DFT results

Ga2AlAs3 [P21, No. 4], S on the As site (next to 3 Al and 1 Ga), 1 in 12 by r2SCAN meta-GGA => lattice constant a 4.049 Å, lattice constant b 6.542 Å, lattice constant c 10.51 Å, mean distance from the doped site to its 4 nearest neighbours 2.471 Å, change in volume per atom -0.097 %
Ba3HfZr2O9 [P2/m, No. 10] by DFT (PBEsol) => lattice constant a 5.910 Å, lattice constant b 4.178 Å, lattice constant c 9.344 Å
InGa3Se2S2 [P3m1] by PBE+D3(BJ) => lattice constant a 3.749 Å, lattice constant c 15.90 Å
WMoSi4 [P2, No. 3], Nb on the Mo site (site 1 of 2), 1 in 6 by DFT (PBEsol) => lattice constant a 6.570 Å, lattice constant b 4.606 Å, lattice constant c 7.968 Å, mean distance from the doped site to its 10 nearest neighbours 2.628 Å, change in volume per atom 0.618 %
TiZrS2Se2 [P-3m1] by r2SCAN+rVV10 => lattice constant a 3.610 Å, lattice constant c 11.89 Å
Sc2PBr3 [P4/mmm, No. 123], S on the P site, 1 in 4 by DFT (PBE) => lattice constant a 5.368 Å, lattice constant c 5.319 Å, mean distance from the doped site to its 4 nearest neighbours 2.767 Å, change in volume per atom -0.167 %
ZrTiSnSe6, sheet by DFT (PBEsol) => lattice constant a 3.692 Å, lattice constant b 19.35 Å, height between the outermost atoms 3.357 Å
Fe2Pt3Ni3 [P4mm, No. 99], Au on the Ni site (next to 4 Fe, 6 Ni and 2 Pt), 8.33% Au by DFT (PBEsol) => lattice constant a 3.757 Å, lattice constant c 7.255 Å, mean distance from the doped site to its 12 nearest neighbours 2.644 Å, change in volume per atom 1.802 %
BaHfO2 [R3m, No. 160] by DFT (PBE) => lattice constant a 3.705 Å, lattice constant c 20.70 Å, density 7.043 g/cm³, mean distance to the nearest neighbour 2.167 Å, shortest distance between two atoms 1.953 Å
ScAu2In [Fm-3m, No. 225] by r2SCAN meta-GGA => lattice constant a 6.745 Å, density 11.99 g/cm³, mean distance to the nearest neighbour 2.921 Å, shortest distance between two atoms 2.921 Å; vs observed: a = 6.692 Å
Ge3Si [P3m1], As substituting for Ge (site 2 of 6), 1.85% As by DFT (PBEsol) => lattice constant a 3.973 Å, lattice constant c 13.00 Å, mean distance from the doped site to its 4 nearest neighbours 2.493 Å, change in volume per atom 0.295 %
ZrTi3Si8 [Amm2, No. 38] by r2SCAN meta-GGA => lattice constant a 7.176 Å, lattice constant b 3.574 Å, lattice constant c 13.91 Å
NbWN2Cl2 [Cm, No. 8] by PBE+D3(BJ) => lattice constant a 11.16 Å, lattice constant b 3.076 Å, lattice constant c 5.334 Å, density 6.897 g/cm³, mean distance to the nearest neighbour 2.183 Å, β of the conventional cell 98.94 °
titanium orthosilicate (TiSiO4) [Cmmm, No. 65], Ta on the Ti site, 1 in 4 by DFT-LDA => lattice constant a 6.263 Å, lattice constant b 6.277 Å, lattice constant c 2.776 Å, mean distance from the doped site to its 6 nearest neighbours 1.964 Å, change in volume per atom 1.908 %
LuScB2O6 [R-3, No. 148], Ti on the Lu site, 1 in 4 by DFT (PBE) => lattice constant a 4.850 Å, lattice constant c 15.76 Å, mean distance from the doped site to its 6 nearest neighbours 2.131 Å, change in volume per atom -2.188 %
GaAlPAs [P3m1, No. 156] by r2SCAN meta-GGA => lattice constant a 3.927 Å, lattice constant c 12.92 Å
rock-salt lanthanum monoselenide [Fm-3m, No. 225] by DFT-LDA => lattice constant a 5.978 Å, density 6.775 g/cm³, mean distance to the nearest neighbour 2.989 Å, shortest distance between two atoms 2.989 Å; vs observed: a = 6.066 Å (NaCl type)
ReFe3 [P63/mmc, No. 194], Ti on the Re site, 1 in 6 by DFT (PBE) => lattice constant a 5.084 Å, lattice constant c 4.069 Å, mean distance from the doped site to its 12 nearest neighbours 2.559 Å, change in volume per atom 0.532 %
3R-WS2 [R3m] by PBE+D3(BJ) => lattice constant a 3.157 Å, lattice constant c 18.10 Å; vs observed: a = 3.162, c = 18.35 Å (3R)
wurtzite cadmium sulphide, Br on the S site, 5.56% Br by DFT (PBE) => lattice constant a 4.229 Å, lattice constant c 6.909 Å, mean distance from the doped site to its 4 nearest neighbours 2.909 Å, change in volume per atom 2.472 %
In4Ga3AlN8 [P-4, No. 81] by DFT (PBE) => lattice constant a 4.781 Å, lattice constant c 9.529 Å
NbMoSe3Te [P3m1, No. 156], As on the Se site (site 1 of 3), 1 in 12 by r2SCAN+D3(BJ) => lattice constant a 3.443 Å, lattice constant c 13.01 Å, mean distance from the doped site to its 3 nearest neighbours 2.542 Å, change in volume per atom -0.836 %
bcc iron, substitutional Li, 6.25% Li by DFT (PBE) => lattice constant a 2.834 Å, mean distance from the doped site to its 8 nearest neighbours 2.455 Å, change in volume per atom 0.184 %
MoVS4 [P-6m2], Sc substituting for V, 1 in 4 by PBE+D3(BJ) => lattice constant a 3.183 Å, lattice constant c 11.83 Å, mean distance from the doped site to its 6 nearest neighbours 2.479 Å, change in volume per atom 2.753 %